DFT results

CO2-III by HSE06+D3 (remark: doubtful: two programs disagree under rVV10) → V/N 15.2 Å^3/atom; vs experiment: CO2 (Pa-3): volume = 14.82 Å³/atom (150 K, diffraction)
Hf5Bi4 [I4/m, tetragonal], +1.6% biaxial strain in the (001) plane by r²SCAN → V/N 26.7 Å^3/atom
Pb2Sn4CdHgTe8 [Fmmm, orthorhombic] by SOGGA → V/N 30.0 Å^3/atom
Ba2HgMoO6 [I4/m, tetragonal] by HSE → V/N 14.9 Å^3/atom
Cs2K3AuO2Te [P-4m2, tetragonal] by LDA → V/N 31.2 Å^3/atom
LuCo2As2 [I4/mmm] by r²SCAN → V/N 15.2 Å^3/atom
Si3Ge5 [R3m, rhombohedral] by Tersoff (force field) → V/N 21.6 Å^3/atom
Ta4FeZn [P4/mmm, tetragonal] by HSE → V/N 16.2 Å^3/atom